{"compound": "Li8SnO6 (octalithium stannate)", "space_group": "R-3, no. 148", "measured": "volume 8.77 Å³/atom (diffraction)", "method": "SevenNet-0+D3(BJ) (machine-learned potential)", "volume per atom [Å³ per atom]": 8.6}